First-principles data

NbNi5 [F-43m, No. 216] (at 4 gigapascals) was studied in r2SCAN, where its lowest optical phonon frequency at Γ (imaginary shown as negative) equals 104.9 cm⁻¹.

Within GFN1-xTB (tight binding), Ge5Si3 [Pm] (+3.6% biaxial strain in the (001) plane) is found to have a strain energy of 25.29 meV per atom and an average in-plane stress (tensile positive) of 4.475 GPa.

Within r2SCAN, Sr2OsO6 [P-3, No. 147] is found to have an a of 5.478 angstrom, a c of 4.380 angstrom, a density of 6.731 g/cm3 and a mean NN distance of 2.022 angstrom.

3R-MoSe2 (uniaxial strain ε = +1% along [1-100]) was studied in optB86b-vdW, where its strain energy equals 0.959 meV per atom and its axial stress under uniaxial loading (tensile positive) equals 1.580 GPa.

Within rVV10, ZnSeSC2O6F6 [R3, No. 146] (remark: doubtful) is found to have a directional harmonic mean hole mass ⟨1/mh*⟩⁻¹ of 3.008 m₀.

Within PET-MAD-S 1.6 (machine-learned potential), AuCu2SbS4 [I-42m, No. 121] ([001] axis strained by +2%, remaining dimensions unchanged) (remark: without LO-TO splitting) is found to have a top zone-centre optical mode of 307 cm⁻¹.

Within rVV10, HgSe [C2] is found to have an atomic volume of 27.6 Å³/atom. In experiments on HgSe (F-43m), the volume is 27.98 Å³/atom (diffraction).

Within PBEsol, ordered Mg0.25Cd0.25Hg0.25Zn0.25Se [Pm, No. 6] is found to have a polycrystalline transverse sound velocity of 1.739 km s⁻¹ and a θD^el of 196.0 K.

ZrHfNb2N4 [P3m1] was studied in MACE-MPA-0 (machine-learned potential), where its incompressibility equals 315 GPa.

Ir3Ni3Ge2Si [P-62m] was studied in PBEsol, where its incompressibility equals 244 GPa.

Within HSE06, WCoPt [Imm2] is found to have an incompressibility of 310 GPa.

Li3BrICl [Cc, No. 9] (biaxial ε∥ = -0.75%, (100) plane) was studied in r2SCAN, where its lowest optical phonon frequency at Γ (imaginary shown as negative) equals 37.06 cm⁻¹, its ε∞ (isotropic average) equals 2.773 and its static refractive index n(0) averaged over directions equals 1.665.

W2IrCu [Cmmm, No. 65] was studied in PBEsol, where its room-temperature resistivity equals 15.7 μΩ-cm.

rucklidgeite (PbBi2Te4) was studied in LDA, where its lowest optical phonon frequency at Γ (imaginary shown as negative) equals 33.09 cm⁻¹.

ordered CuIn0.5Al0.5Se0.5S1.5 [P1, No. 1] was studied in LDA, where its atomic volume equals 19.7 Å³/atom.

Within PBEsol, wurtzite InP [P63mc] (+1.5% uniaxial strain along [1-100]) is found to have an atomic volume of 25.5 Å³/atom. In the lab, unstrained InP (F-43m) shows a volume of 25.41 Å³/atom (diffraction).